Computed values

| crystal | symmetry | system | experimental value | functional | remark | result |
|---|---|---|---|---|---|---|
| quadruple perovskite Cu$_3$Cr$_4$YO$_{12}$ | - | manganese atom occupying a chromium lattice site, 1 of 8 replaced | - | r2SCAN | doubtful | energy of substitution 0.97 eV |
| ZrTi2GeO8 | Cmm2 | - | - | HISS | - | computed direct band gap 4.107 eV |
| InAuTe$_2$ | I$\bar{4}$2m | - | - | PBEsol | - | computed band-gap energy 1.06 eV |
| TaTi$_2$Si$_6$ | C222 | - | - | PBEsol | - | bulk modulus K 169 GPa |
| Sr2Zn2Sb2O | P63/mmc | Al substituting for Zn, 1 in 12 | - | PBEsol | doubtful | computed largest eigenvalue gap in the neighborhood of the Fermi level 0.473 eV |
| NiCo$_5$Ir(100) surface | I4mm | t$_{film}$ = 3.8 Å | - | PBEsol+DMFT | - | largest persistent d-electron local moment in the paramagnet 1.465 Bohr magnetons; max. d-shell μ$_{inst}$ 1.832 Bohr magnetons; effective mass enhancement 3.293 |
| Cu$_4$Sr$_2$GeP$_3$ | P$\bar{4}$m2 | neutral germanium self-interstitial, relative to the pure elements, supercell of 40 atoms | - | PET-OMat-S (machine-learned potential) | - | energy of formation 2.89 eV |
| BiLa$_6$O$_{12}$ | R$\bar{3}$ | chlorine atom occupying an oxygen lattice site (next to 1 Bi), 1 of 24 replaced | - | PBEsol | - | mean density of states in a window of roughly ±0.4 eV centred on E$_F$ 0.723 states/eV per atom |
| AlIn$_2$As$_3$(110) surface | C222$_1$ | t$_{film}$ = 16.9 Å | - | HISS | - | electron affinity χ 3.63 eV |
| MgMnSn | P4/nmm | Pb substituting for Sn, 1 in 8 | - | r²SCAN+rVV10 | - | mean density of states in a window of roughly ±0.4 eV centred on E$_F$ 0.433 states/eV per atom; spin polarization near E$_F$ -29.60 %; net spin magnetisation per cell 30.89 Bohr magnetons; maximum site-projected spin moment 4.067 Bohr magnetons |
| SnO$_2$ | C2/m | - | SnO2 (P42/mnm): shear modulus = 101 GPa (single crystal, Voigt-Reuss-Hill average of ultrasonic elastic constants), Young's modulus = 233 GPa, Poisson's ratio = 0.29 (298 K), longitudinal speed of sound = 7.046 km/s (single crystal, Voigt-Reuss-Hill average of ultrasonic elastic constants); SnO2 (cassiterite, P42/mnm): transverse speed of sound = 3.4 km/s (mean value for mineral); SnO2 (rutile, P42/mnm): Debye temperature = 563 K | PBEsol | - | G$_{VRH}$ 51.17 GPa; aggregate Young's modulus Y (VRH) 135.9 GPa; Voigt-Reuss-Hill Poisson ratio ν$_{VRH}$ 0.328; v$_L$ (polycrystal) 5.555 km/s; transverse elastic wave velocity in the polycrystal 2.811 km/s; elastic Debye temperature θ$_D$ 400.2 K |
| Pd$_{10}$Mn(001) surface | C2/m | t$_{film}$ = 17.7 Å | - | PBEsol | - | work function φ 4.85 eV |
| Zr2MoSi6 | C222 | (001) surface, 20.0 Å film | - | r2SCAN | - | mean density of states in a window of roughly ±0.2 eV centred on E$_F$ 0.365 states/eV per atom |
| Ga$_2$AgLa$_2$ | C2/m | neutral lanthanum vacancy (11-fold site), supercell size: 30 atoms | - | optB88-vdW | - | mean density of states in a window of roughly ±0.4 eV centred on E$_F$ 0.844 states/eV per atom |
| TaPtSSe3 | P3m1 | As substituting for Se (site 3 of 3), 1 in 12 | - | r²SCAN+rVV10 | - | energy of substitution 0.84 eV |
| TiNb5Al2C4 | P3m1 | - | - | HSE06 | - | mean density of states in a window of roughly ±0.4 eV centred on E$_F$ 0.241 states/eV per atom |
| Bi5SbSe3Te6 | - | neutral Se-on-Te antisite (site 4 of 6) in a sheet, 30-atom cell | - | HSE06 | - | computed largest eigenvalue gap in the neighborhood of the Fermi level 1.111 eV; computed HOMO-LUMO gap 1.111 eV |
| PtNb$_2$Si$_2$ | C2/m | gold atom occupying a platinum lattice site, 1 of 6 replaced | - | SevenNet-0 (machine-learned potential) | - | energy of substitution 1.49 eV |
| Cu$_3$Ca$_2$O$_5$(100) surface | Cmmm | t$_{film}$ = 3.8 Å | - | WC | - | surface formation energy 1.32 J/m^2 |
| Ni$_{11}$AlPt$_{16}$Hf$_4$ | Cm | - | - | r²SCAN+rVV10 | - | mean density of states in a window of roughly ±0.4 eV centred on E$_F$ 0.699 states/eV per atom; spin polarization near E$_F$ -40.29 %; maximum site-projected spin moment 0.986 Bohr magnetons |
| Mo$_2$NbSi$_6$ | C222 | vanadium atom occupying a molybdenum lattice site, 1 of 8 replaced | - | MACE-MPA-0 (machine-learned potential) | - | energy of substitution -0.03 eV |
| CdHg3Te4 | R3m | - | - | r2SCAN | - | cell volume per atom 35.5 Å³/atom |
| cesium rubidium mercury fluoride CsRbHgF6 | P3m1 | neutral Rb self-interstitial, 27-atom supercell, elemental reference states | - | optB86b-vdW | doubtful: it includes the strain energy of another functional's geometry | energy of formation -3.56 eV |
| InSnAgSe$_3$ | Cmcm | antimony atom occupying a tin lattice site, 1 of 6 replaced | - | LDA | - | computed largest eigenvalue gap in the neighborhood of the Fermi level 0.370 eV; computed HOMO-LUMO gap 0.000 eV |